Simulation summary

We ran PBEsol on trigonal LiCu3Sn2 (P-3m1, trigonal) and found that its theoretical bandgap is 0.0 eV.
When HfTi3Si4 (P21/m) (-2.25% uniaxial strain along [100]) is calculated with LAK, the density of states N(E) averaged over approximately E_F ± 0.4 eV is 0.332 states/eV per atom.
We ran PBEsol on CsCl-type LaHg and found that its V/N is 28 Å3/atom. In the lab, it shows a volume of 28.85 Å³/atom (diffraction).
When trigonal Ta3Ti2WN6 (P3, trigonal) ((0001) biaxial strain, ε = +1.2%) is calculated with PBE, the V/N is 11 Å3/atom.
We ran GFN1-xTB (tight binding) on rock-salt PbSe ((110) biaxial strain, ε = +0.8%) and found that its E_strained − E_unstrained is 1.790 meV/atom and its average in-plane normal stress (+ tensile, − compressive) is 1.367 GPa.
We ran PBE on tetragonal CaZrO3 (P4mm, tetragonal) and found that its softest optical mode frequency at q = 0 (negative if unstable) is 75.77 1/cm.
When TiZrCN (P4/mmm) is calculated with SevenNet-0 (machine-learned potential), the softest optical mode frequency at q = 0 (negative if unstable) is 165.2 1/cm.
We ran PBEsol on a 2D sheet of HfTaSSe3 (biaxial strain ε_∥ = +0.8%) (remark: doubtful) and found that its work function is 5.0 eV.
We ran r2SCAN on tetragonal Pb2NbSnO6 (P4/mmm, tetragonal) and found that its density of states N(E) averaged over approximately E_F ± 0.2 eV is 0.313 states/eV per atom.
We ran r2SCAN on a sheet of VReSe4 and found that its ionization potential is 5.3 eV.
We ran PBEsol on orthorhombic Ag3Cu3Sn2 (Pmm2, orthorhombic) ((001) biaxial strain, ε = -0.5%) and found that its density of states N(E) averaged over approximately E_F ± 0.2 eV is 0.270 states/eV per atom, its E_strained − E_unstrained is 0.404 meV/atom and its average in-plane normal stress (+ tensile, − compressive) is -0.537 GPa.
We ran GW (G0W0@PBE) on BP (F-43m) (on the lattice of BAs) and found that its theoretical direct band gap is 4.128 eV. When BP (F-43m) is measured, the smallest direct gap is 4.25 eV (film, photo- and electroreflectance).
We ran PBEsol on HfZrSi2O8 (I-4m2) (-4.5% biaxial strain in the (001) plane) and found that its theoretical bandgap is 5.1 eV.
When trigonal Cu2MgHfO4 (P-3m1, trigonal) is calculated with MACE-MPA-0 (machine-learned potential), the formation energy is -1.9 eV per atom.
When ZrGeO4 (I-4m2) (+3% biaxial strain in the (110) plane) is calculated with PBE, the V/N is 13 Å3/atom. Measurements on unstrained ZrGeO4 (I41/a) find a volume of 10.41 Å³/atom (diffraction).
When monoclinic CrMnV2O8 (C2/m, monoclinic) is calculated with SCAN (remark: doubtful: it includes the strain energy of another functional's geometry), the formation energy is -2.5 eV per atom.
When InGa7Se4S4 (Cm) (+2% uniaxial strain along [010], other dimensions held) is calculated with PBE+D3, the theoretical bandgap is 0.7 eV.
We ran PET-OMat-S+D3(BJ) (machine-learned potential) on trigonal InGa3Te2Se2 (P3m1, trigonal) (under 4 GPa pressure) and found that its V/N is 26 Å3/atom.
When monoclinic SnZrGe2Si2N8 (Pm, monoclinic) (under biaxial strain of +3% in the (010) plane, other dimensions fixed) is calculated with PBE, the E_strained − E_unstrained is 27.08 meV/atom and the average in-plane normal stress (+ tensile, − compressive) is 10.32 GPa.
When tetragonal ScY2AlN4 (P-42m, tetragonal) is calculated with PBE (remark: doubtful), the static ε_r is 13.
We ran LDA on hexagonal MoTe2 (under 1.5 GPa pressure) and found that its effective mass of electrons is 0.42 m_0.
When cubic BaTiO3 (Pm-3m) (started as Pm-3m) is calculated with PBE+U, the relative energy vs. the P4mm polymorph is 0.05 meV/atom.
We ran r2SCAN+D3(BJ) on monoclinic Bi5Sb3Se12 (Pm, monoclinic) (+1.8% [100]/[010] shear strain) and found that its theoretical bandgap is 1.1 eV.
When orthorhombic SnGeSe2 (Pmn21, orthorhombic) is calculated with rev-vdW-DF2, the formation energy is -0.4 eV per atom.